Simulation summary

Calculations on Ir7Al (Fm-3m) with HSE06 yield a calculated band gap of 0.0 eV.
Calculations on Fe2Pd8Ga (C2/m) with PBEsol+SOC yield a calculated band gap of 0.0 eV.
With PBEsol, we obtain for BaOsF6 (R-3m) (at 5 gigapascals) (remark: doubtful: the gap is so narrow that the bands may be crossed or inverted) a calculated band gap of 0.0 eV.
Calculations on MgScAg2 (P4/mmm) with r2SCAN+SOC yield a calculated band gap of 0.0 eV.
Calculations on TlSe-type In0.5Ga0.5Se (uniaxial [110] strain of +2.4%) with HISS yield a calculated band gap of 0.4 eV.
Calculations on HfNb2Si2C5 (P3m1) with HSE06 yield a calculated band gap of 0.0 eV.
With PBEsol, we obtain for SrCrO2 (P4/mmm) (ε_biax = +2% in the (100) plane, all other strains zero) a calculated band gap of 0.0 eV.
Calculations on BeZn4Se5 (I-4) with HSE06 yield a calculated band gap of 2.8 eV.
With optB88-vdW, we obtain for Sc2AuTl (P4/mmm) a calculated band gap of 0.0 eV.
Calculations on defect chalcopyrite CdAl2S4 (I-4) with r2SCAN yield a calculated band gap of 3.4 eV. When it is measured, the band gap is 4.2 eV (tetragonal, approximate).
Calculations on B2Al5P7 (R3m) (at 8 gigapascals) with LDA yield a calculated band gap of 0.8 eV.
Calculations on MnAg3 (Pm-3m) with WC (remark: not the ground state) yield a calculated band gap of 0.0 eV.
Calculations on CoMn (P4/mmm) with HSE06 yield a calculated band gap of 0.0 eV.
With GFN1-xTB (tight binding), we obtain for ordered Sn0.1Ge0.9 (I-4m2) a calculated band gap of 0.0 eV. In experiments on Sn0.1Ge0.9 (alloy, Fd-3m), the smallest direct gap is 0.53 eV (film, 59 nm, 82 K, photovoltage spectroscopy).
Calculations on Cr4ZrSe8 (P-3m1) (ferromagnetic) with HSE06 yield a calculated band gap of 0.0 eV.
Calculations on BaNi2Sb2 (I4/mmm) with LDA yield a calculated band gap of 0.0 eV.
Calculations on Ti3Nb3C4 (P3m1) with HSE06 yield a calculated band gap of 0.0 eV.
Calculations on TiV2Mn (Fm-3m) (on the lattice of TiV2Mo) with PBEsol yield a calculated band gap of 0.0 eV.
With rVV10, we obtain for BaSrPb (P4/nmm) a calculated band gap of 0.0 eV.
With HSEsol+SOC, we obtain for Ta2Cr (I4/mmm) a calculated band gap of 0.0 eV.
Calculations on HfIr (Pm-3m) (lattice parameters set to TiIr values) with HSE06 yield a calculated band gap of 0.0 eV.
With BLYP, we obtain for NaAu5Zn (I-4m2) (lattice parameters set to SrAu5Zn values) a calculated band gap of 0.0 eV.
Calculations on GeBi2Te4 (I-4m2) with HISS yield a calculated band gap of 0.2 eV. Measurements on GeBi2Te4 (R-3m) find a band gap of 0.18 eV.
Calculations on PtNi2Ge4 (R-3m) (-1.2% isotropic strain within the (0001) plane) with HSE06 yield a calculated band gap of 0.0 eV.
Calculations on PtTa2Te6 (C2/m) (at 2 gigapascals) with r2SCAN+rVV10 yield a calculated band gap of 0.0 eV.
Calculations on ordered Mg0.2Zn0.8S0.4Se0.6 (R3m) with HSE06 yield a calculated band gap of 2.7 eV.
Calculations on Pb2CdS3 (I4/mmm) with DSH yield a calculated band gap of 0.9 eV.
With HSE06, we obtain for InAl4N2P3 (R3m) a calculated band gap of 0.6 eV.
With mBJ, we obtain for BaCF (C2/m) (under +3% shear between [100] and [010]) a calculated band gap of 4.9 eV.
Calculations on gamma-SeO2 (Pmc2_1) (-3% isotropic strain within the (001) plane) with HSE06+D3(BJ) yield a calculated band gap of 5.2 eV.
With HSE12s, we obtain for ordered Cu2Si0.5Ge0.5Te3 (Cm) a calculated band gap of 0.0 eV.
With PBEsol+SOC, we obtain for double perovskite Ba2CdWO6 (Fm-3m) a calculated band gap of 2.9 eV.